Computed values

| Compound | Space group | Case | Theory | Mean atomic volume [Å3/atom] | experimental value |
|---|---|---|---|---|---|
| B2 TiCu | - | started as CsCl type | PBE | 15 | TiCu (P4/mmm): volume 14.08 Å³/atom (diffraction) |
| In4 S3 Se3 | P2/m | -3% biaxial strain in the (001) plane | SevenNet-0+D3(BJ) (machine-learned potential) | 23 | - |
| Ca6 Pb1 Sr1 | P4/mmm | - | PBEsol | 37 | - |
| Au1 Cd1 Mg1 Sn1 | F-43m | - | PET-MAD-S 1.6 (machine-learned potential) | 21 | - |